Calculated properties

When a C-on-N substitution (C_N) (site 1 of 4) in HfSi2N4 (space group Cc, no. 9) (1 out of 16) is calculated with RPBE (remark: doubtful), the net spin moment of the cell is 1 μB. We ran HSE06+D3(BJ) on the cubic potassium tetrahydridoborate (110) surface (space group F-43m, no. 216) (9.5 Å thin film) and found that its ionization energy is 7.45 eV. We ran PBE+rVV10L on a P-on-Te substitution (P_Te) in cadmium(II) telluride (CdTe) (1 out of 16) (remark: doubtful: it includes the strain energy of another functional's geometry) and found that its substitution energy is 1.40 eV. We ran GGA-PBEsol on the (010) surface of PtPdTe4 (space group P21/c) (9.9 Å film) and found that its work function is 4.56 eV. We ran PBEsol+D3(BJ) on ordered Sn0.5Si0.5O2 (space group Cmmm, no. 65) and found that its computed band gap is 2.20 eV. We ran PBE+D3(BJ) on a 2D form of WNbS4 (space group Pm, no. 6) (layer count 1) and found that its work function is 5.88 eV. We ran BLYP on the (001) surface of MgCuAl2 (space group Cmcm) (3.5 Å film) and found that its work function is 3.43 eV. We ran r²SCAN on Heusler SnTiRu2 (space group Fm-3m, no. 225) and found that its computed band gap is 0.15 eV. When a neutral Ta-site vacancy (V_Ta) (next to 8 Ta) in ordered Ta0.75Nb0.25 (space group Fm-3m, no. 225) (simulation box of 32 atoms) is calculated with GGA-PBEsol, the density of states within about 0.4 eV of the Fermi level is 1.222 states/eV per atom. We ran GGA-PBEsol on InSc2N3 (space group Immm, no. 71) and found that its electron effective mass is 0.40 electron masses. We ran GGA-PBE on the ordered In0.8Ga0.2As (100) surface (space group Imm2, no. 44) (8.6 Å thin film) and found that its computed smallest direct gap is 0.831 eV. Experimentally, In0.8Ga0.2As (alloy, zinc blende, F-43m) has a band gap of 0.55 eV (film, 77 K, photoluminescence). When a neutral In vacancy (site 2 of 3) in ScInN2 (space group P3m1) (36-atom cell) is calculated with vdW-DF (remark: doubtful), the net spin moment of the cell is 0.257 μB and the largest spin moment on one atom is 0.035 μB. We ran PET-OMat-S (machine-learned potential) on the VPb2YO6 (010) surface (space group Amm2, no. 38) (12.4 Å thin film) and found that its surface energy is 0.53 J/m². We ran DFT-LDA on CeIr2Si2 (space group Cmme) and found that its lattice constant a is 5.789 Å, its lattice constant b is 5.799 Å and its lattice constant c is 9.770 Å. When Cu substituting for Cd in Mg4CdO5 (space group I4/m) (1 in 4) is calculated with GGA-PBE, the substitution energy is 0.88 eV. When the IrRu (11-20) surface (space group P-6m2, no. 187) (5.4 Å thin film) is calculated with GGA-PBE, the density of states within about 0.2 eV of the Fermi level is 1.583 states/eV per atom. When the ordered Ge0.4Si0.6 (001) surface (space group C2/m, no. 12) (10.6-Å-thick slab passivated with hydrogen) is calculated with PBE0@PBE, the electron affinity is 3.05 eV. When the (11-20) surface of CuPt-ordered GaAlAs2 (space group R3m) (4.0 Å film) is calculated with GGA-PBEsol, the surface energy is 0.62 J/m². When a neutral P-site vacancy (V_P) (site 2 of 4) in ordered InP0.8As0.2 (space group Cm, no. 8) (simulation box of 30 atoms) is calculated with r²SCAN, the computed widest gap near the Fermi level is 0.698 eV and the computed gap between filled and empty levels is 0.000 eV. We ran MACE-MPA-0+D3(BJ) (machine-learned potential) on KH2P (space group P21/m, no. 11) and found that its shear modulus (Hill average) is 7.95 GPa, its Young's modulus (Hill average) is 21.27 GPa, its highest zone-centre vibration of the computed cell is 2233 cm⁻¹, its Poisson's ratio (Hill average) is 0.338, its longitudinal speed of sound in a polycrystal is 4.422 km/s and its transverse speed of sound in a polycrystal is 2.187 km/s. When the (110) surface of damiaoite (In2Pt) (4.5 Å thin film) is calculated with GGA-PBEsol, the density of states within about 0.2 eV of the Fermi level is 0.489 states/eV per atom. We ran MACE-MPA-0 (machine-learned potential) on AlGaNSb (space group P2221, no. 17) and found that its formation energy is -0.26 eV per atom. We ran r²SCAN on Pb3Ca (space group Pm-3m, no. 221) and found that its computed band gap is 0.00 eV. Experimentally, it has a band gap of 0 eV (L1_2, a metal, no gap). When Nb2W2Mo (space group C2/m) is calculated with PET-MAD-S 1.6 (machine-learned potential) (remark: without LO-TO splitting), the highest zone-center phonon is 206 cm⁻¹.